DFT results

ScGaAl2Sb4 (P4/mmm) / SevenNet-0 (machine-learned potential) (remark: without LO-TO splitting) / highest Γ-point phonon frequency: 181 cm-1
β-GaSe (P63/mmc) / PET-MAD-S 1.6+D3(BJ) (machine-learned potential) (remark: without LO-TO splitting) / highest Γ-point phonon frequency: 304 cm-1 [observed: highest zone-centre phonon 306.4 cm⁻¹ (hexagonal layered (beta), single crystal, Raman scattering)]
tungsten(IV) telluride, sheet / Stillinger-Weber (force field) (remark: without LO-TO splitting) / highest Γ-point phonon frequency: 264 cm-1
SnZr2WSe8 (P3m1, no. 156) / GFN1-xTB (tight binding) (remark: doubtful: it relaxed to a cell whose proportions differ from the given one's by over 8%; without LO-TO splitting) / highest Γ-point phonon frequency: 250 cm-1
HgTe (P3221), +1% biaxial strain in the (0001) plane / PBE (remark: without LO-TO splitting) / highest Γ-point phonon frequency: 170 cm-1 [observed: HgTe (zinc blende, F-43m): highest zone-centre phonon 116 cm⁻¹ (film, 1.5 K, resonant Raman scattering)]
bismuth oxysulphide (I4/mmm, no. 139) / PET-MAD-S 1.6 (machine-learned potential) (remark: without LO-TO splitting) / highest Γ-point phonon frequency: 453 cm-1
SrPd2AsBi (I4mm) / PET-MAD-S 1.6 (machine-learned potential) (remark: without LO-TO splitting) / highest Γ-point phonon frequency: 184 cm-1
CaZn2PSb (P3m1) / PET-MAD-S 1.6 (machine-learned potential) (remark: without LO-TO splitting) / highest Γ-point phonon frequency: 251 cm-1